r²SCANh gives α-iron tetraphosphide (P2₁/c) a V/N of 14 Å3/atom. Measurements on FeP4 (C2221) find a volume of 14.13 Å³/atom (diffraction).
rVV10 gives Cs₂HfF₆ (cesium hexafluorohafnate) (P3̄m1) (remark: without LO-TO splitting) a highest-frequency Γ mode without LO–TO splitting of 569 cm-1.
DD-RSH-CAM with spin-orbit coupling gives Tl₆SeI₄ (thallium selenoiodide) (P4/mnc) (lattice parameters and atomic positions from r2SCAN+rVV10) a calculated band gap Eg of 1.9 eV. In the lab, Tl6SeI4 (P4/mnc) shows a band gap of 1.86 eV.
PET-OMat (a learned potential that was trained on PBE), at its own relaxed structure and not DFT's predicts that L12 trinickel aluminide has a V/N of 11 Å3/atom.
PBE0 gives BaIrO₃ (barium iridate) (Pm3̄m) a V/N of 13 Å3/atom. As measured, it has a volume of 13.79 Å³/atom (diffraction).
r²SCAN+D4 predicts that InMnCu₂ (Fm3̄m) has a V/N of 14 Å3/atom. Measurements on InMnCu2 (Fm-3m) find a volume of 15.02 Å³/atom (diffraction).
BEEF-vdW gives rhombohedral boron carbide a V/N of 7 Å3/atom.
BEEF-vdW predicts that cubic indium oxide has a C33 of 215 GPa, a C44 of 54.9 GPa and a C66 of 54.9 GPa.